compound  space group  case  expt.  theory  remark  result
NbW2Si6  C222  -  -  PET-OMAD-S (machine-learned potential)  -  cell volume per atom 14 Å3/atom
ScAl5N6  R3  +3% biaxial strain in the (11-20) plane  -  GLLB-SC  -  me* 0.33 mₑ
YRe2SiC  Cmcm  -  -  PBEsol  -  unit-cell parameter a 3.921 Å; length of lattice vector b 10.82 Å; c-axis length 7.230 Å; crystallographic density Dx 10.86 g/cm3; mean nearest-neighbour distance 2.196 Å; shortest Re–neighbor distance in the first coordination shell 1.940 Å
CuPt-ordered InAs0.5Sb0.5  R3m  under biaxial strain of -0.5% in the (10-10) plane  -  PBEsol  -  strain-induced change in total energy 0.431 meV/atom; half-trace of the in-plane stress tensor (compression negative) -0.437 GPa
Tc2Al  I4/mmm  -  -  PBE  -  D(E) averaged from about 0.2 eV below to about 0.2 eV above EF 0.541 states/eV per atom; average vF 4.349 10⁵ m/s
ZnSn2GeO4  Cm  under biaxial strain of -1.2% in the (100) plane  -  PBE  -  unit-cell parameter a 5.500 Å; length of lattice vector b 5.393 Å; c-axis length 9.314 Å; crystallographic density Dx 5.459 g/cm3; mean nearest-neighbour distance 2.051 Å; shortest Zn–neighbor distance in the first coordination shell 2.058 Å
Sb3Se2  P-42_1m  -  -  PBEsol  -  crystallographic density Dx 6.055 g/cm3; mean nearest-neighbour distance 2.636 Å; unit-cell parameter a 7.084 Å; c-axis length 5.718 Å; Sb-site bond distance averaged over the first neighbor shell 3.099 Å
Co6Pd  C2/m  under biaxial strain of -2% in the (100) plane  -  WC  -  D(E) averaged from about 0.2 eV below to about 0.2 eV above EF 1.041 states/eV per atom; spin polarization near the Fermi level -70.70 %; largest atomic spin magnetic moment 1.682 μB
La  Im-3m  at 1 GPa  La (Fm-3m) at ambient pressure: volume 37.30 Å³/atom (diffraction)  SCAN  -  cell volume per atom 37 Å3/atom
AuInBr4  P3m1  -  -  LDA  -  cell volume per atom 26 Å3/atom
Zr2Mo5CrN8  P2/m  under biaxial strain of +1.2% in the (001) plane  -  PET-OMat-S (machine-learned potential)  -  cell volume per atom 11 Å3/atom
γ-InSe  R3m  +0.75% uniaxial strain along [11-20]  -  PBE+D3(BJ)  -  mean ε_trans -0.211 %
ZnGeCl6  R-3  same cell size and shape as ZnSnCl6  -  PBE  -  calculated bandgap 1.2 eV
demicheleite-(Cl) (BiSCl)  Pnma  -  volume 25.33 Å³/atom (diffraction)  PET-MAD-S 1.6+D3(BJ) (machine-learned potential)  -  cell volume per atom 26 Å3/atom
BaSrTi2O6  P4/mmm  -  -  PBE  doubtful: it includes the strain energy of another functional's geometry  E_f -3.1 eV/atom
ordered Si0.5Ge0.25Sn0.25  Pmm2  applied [100]–[001] shear of +3%  -  PBE0  -  calculated Eg^dir 1.484 eV
ordered Mg0.25Zn0.75O  Amm2  -2.4% [010] uniaxial strain  -  r²SCAN  -  strain-induced change in total energy 2.563 meV/atom; σ (uniaxial, tension positive) -2.924 GPa
TiSi3O8  C2/m  -  -  r²SCAN  without LO-TO splitting  highest phonon wavenumber at q = 0 (without LO–TO splitting) 912 1/cm
In2AlP3  P3m1  +1.6% uniaxial strain along [0001]  -  HSE06  -  calculated bandgap 1.8 eV
WNbSi4  Cmmm  -  -  PET-OMAD-S (machine-learned potential)  -  arithmetic mean of the Voigt and Reuss shear moduli 137.5 GPa; modulus of elasticity (Hill average) 331.3 GPa
AuInSe2  I4/mcm  -  -  LDA  doubtful  D(E) averaged from about 0.2 eV below to about 0.2 eV above EF 0.267 states/eV per atom
Y3Ni13B2  P6/mmm  +1% biaxial strain in the (0001) plane  -  PBE  -  D(E) averaged from about 0.4 eV below to about 0.4 eV above EF 0.798 states/eV per atom; spin polarization near the Fermi level -15.68 %; largest atomic spin magnetic moment 0.235 μB
Ta4WTi2C7  Cm  under biaxial strain of -2.4% in the (001) plane, other dimensions fixed  -  LDA  doubtful: the average over energy may be far from the value at the Fermi level itself, and can even change the other way  D(E) averaged from about 0.4 eV below to about 0.4 eV above EF 0.308 states/eV per atom
L12 Pt3Al  -  +3% [110] uniaxial strain  -  EAM (force field)  -  strain-induced change in total energy 6.360 meV/atom; σ (uniaxial, tension positive) 4.152 GPa
Te2MoO9  P-3m1  -  -  HSE06@PBE  -  calculated Eg^dir 2.343 eV
PbSi2C2Sn  P3m1  -  -  SevenNet-l3i5 (machine-learned potential)  without LO-TO splitting  highest phonon wavenumber at q = 0 (without LO–TO splitting) 803 1/cm
Fe2OS  C2/m  -  -  PBE  -  magnetization M 0.0 μB per atom
rutile SnO2  P4_2/mnm  under biaxial strain of -2.4% in the (110) plane  unstrained SnO2 (rutile, P42/mnm): highest zone-centre phonon 782 cm⁻¹ (single crystal, B2g, Raman active)  rigid-ion Morse (force field)  without LO-TO splitting  highest phonon wavenumber at q = 0 (without LO–TO splitting) 912 1/cm
Pd6Ge2Si  P-6  under biaxial strain of +1.5% in the (0001) plane, other dimensions fixed  -  PBEsol  -  D(E) averaged from about 0.2 eV below to about 0.2 eV above EF 0.218 states/eV per atom
ordered Ta0.5Nb0.5N  P-6  -1.5% [0001] uniaxial strain  -  PBE  -  D(E) averaged from about 0.4 eV below to about 0.4 eV above EF 0.125 states/eV per atom; strain-induced change in total energy 4.828 meV/atom; σ (uniaxial, tension positive) -8.889 GPa
monoclinic In2Ge2O7  -  -  -  PBEsol  -  me* 0.24 mₑ
CoPd  Pm  +6.75% shear strain between [001] and [010]  unstrained CoPd (Fm-3m): saturation moment per atom 1.16 μB (extrapolated to 0 K and infinite field, magnetic induction)  PBE  -  magnetization M 1.1 μB per atom